Calculated properties

formula & space group & system & functional & remark & result & experiment \\
\hline
orthorhombic calcium titanium nitride CaTiN2 & No. 59 & - & GGA-PBEsol & - & volume 13.1 Å³/atom & volume = 13.41 Å³/atom (293 K, diffraction) \\
trigonal hafnium tin sulfide HfSnS4 & No. 164 & +1% biaxial strain in the (0001) plane & vdW-DF-cx & - & energy relative to the unstrained cell 2.171 meV/atom; mean in-plane stress, positive in tension 1.543 GPa & - \\
tetragonal Nb-W compound NbW3 & No. 123 & - & HISS & - & volume 16.2 Å³/atom & - \\
monoclinic Ni-Cu-Ag compound NiCuAg3 & No. 8 & - & GGA-PBEsol & - & longitudinal speed of sound in a polycrystal 4.289 km/s; transverse speed of sound in a polycrystal 1.843 km/s; elastic Debye temperature 255.2 K & - \\
rhombohedral lead tin sulfide PbSnS2 & No. 166 & +1.5% biaxial strain in the (0001) plane & GGA-PBEsol & - & energy relative to the unstrained cell 2.714 meV/atom; mean in-plane stress, positive in tension 1.206 GPa & - \\
rhombohedral cesium rubidium bromide CsRbBr2 & No. 166 & at 3 GPa & r²SCAN & - & static dielectric constant 4.2 & - \\
monoclinic In2Al2Te3S3 & No. 8 & - & BEEF-vdW & - & volume 30.5 Å³/atom & - \\
orthorhombic calcium vanadium oxide CaVO3 & No. 63 & - & r²SCAN & - & lowest optical phonon at the zone centre (negative if imaginary) 57.99 cm⁻¹ & - \\
MgO & Fm-3m & +2.25% uniaxial strain along [111] & PET-OMat-S (machine-learned potential) & - & volume 9.8 Å³/atom & unstrained MgO (Fm-3m): volume = 9.35 Å³/atom (300 K, diffraction) \\
GaAl5SbAs5 & P3m1 & -4.5% biaxial strain in the (0001) plane & SevenNet-0 (machine-learned potential) & - & energy relative to the unstrained cell 40.25 meV/atom; mean in-plane stress, positive in tension -6.038 GPa & - \\
rhombohedral Co-Al compound CoAl4 & No. 166 & - & PET-OMat-S (machine-learned potential) & - & lowest optical phonon at the zone centre (negative if imaginary) 77.18 cm⁻¹ & - \\
CaZrN2 & R-3m & - & r²SCAN & - & bulk modulus 176 GPa & - \\
rhombohedral Ba-Mg-Cu compound BaMgCu2 & No. 166 & - & SOGGA & - & density of states within about 0.2 eV of the Fermi level 0.567 states/eV per atom; mean Fermi velocity 5.057 10⁵ m/s & - \\
rhombohedral ScAs3Te6 & No. 160 & - & DFT-LDA & - & lowest optical phonon at the zone centre (negative if imaginary) 21.46 cm⁻¹ & - \\
monoclinic Pb2ZnO2I2 & No. 12 & on the lattice of Pb2CdO2I2 & r²SCAN & - & computed smallest direct gap 2.808 eV & - \\
BaCd2 & P6/mmm & - & HSE & doubtful: it relaxed to a cell whose proportions differ from the given one's by over 8% & density of states within about 0.2 eV of the Fermi level 0.776 states/eV per atom; mean Fermi velocity 5.165 10⁵ m/s; shear modulus (Hill average) 8.03 GPa; Young's modulus (Hill average) 21.57 GPa; elastic constant C11 48.66 GPa; elastic constant C12 24.14 GPa & - \\
tetragonal lanthanum ruthenium silver carbide La2RuAgC & No. 123 & - & SevenNet-0 (machine-learned potential) & - & volume 22.7 Å³/atom & - \\
orthorhombic Re-Co-Sn compound Re2CoSn3 & No. 65 & - & SevenNet-0 (machine-learned potential) & - & bulk modulus 128 GPa & - \\
tetragonal AgHg2BSe4 & No. 82 & +1.6% biaxial strain in the (001) plane & MACE-MPA-0 (machine-learned potential) & without LO-TO splitting & highest zone-center phonon 467 cm-1 & - \\
BaSrB2Se5 & P1 & - & SG4 & - & hole mass (harmonic mean over directions) 0.821 m_e & - \\
tetragonal Mg2PbGeAs4 & No. 82 & - & HSE & - & computed smallest direct gap 0.934 eV & - \\
orthorhombic strontium calcium oxide Sr3CaO4 & No. 65 & - & r²SCAN & - & static dielectric constant 18.2 & - \\
rhombohedral BSiSbN4 & No. 146 & - & r²SCAN & - & computed band gap 2.98 eV & - \\
tetragonal ZnAlBO4 & No. 82 & at 8 GPa & r²SCAN & - & lowest optical phonon at the zone centre (negative if imaginary) 196.0 cm⁻¹; mean electronic relative permittivity 2.970; long-wavelength refractive index (mean over directions) 1.723; birefringence (extraordinary less ordinary index) -0.004 & - \\
trigonal PSeCl & No. 156 & on the lattice of AsSeCl & MS0 & - & computed smallest direct gap 1.300 eV & - \\
orthorhombic lanthanum gold zinc germanide LaAuZn2Ge & No. 44 & - & optB88-vdW & - & density of states within about 0.2 eV of the Fermi level 0.351 states/eV per atom & - \\
tetragonal MgTl2SiSe4 & No. 121 & -1% biaxial strain in the (001) plane & HSE & - & computed smallest direct gap 1.234 eV; energy relative to the unstrained cell 0.934 meV/atom; mean in-plane stress, positive in tension -0.555 GPa & - \\
trigonal VZrS3Te & No. 156 & - & rVV10 & - & formation energy -1.15 eV/atom & - \\
Nb8TeSe3 & I4mm & - & r²SCAN+D3(BJ)-ATM & - & formation energy -0.56 eV/atom & - \\
cubic Nb-Rh compound NbRh3 & No. 221 & - & HSE & - & formation energy -0.71 eV/atom & - \\
monoclinic copper cadmium aluminum selenide CuCdAlSe3 & No. 8 & - & r²SCAN & - & volume 23.8 Å³/atom & - \\
rhombohedral scandium calcium bismuth oxide ScCa2BiO6 & No. 146 & - & SevenNet-0 (machine-learned potential) & - & formation energy -2.47 eV/atom & - \\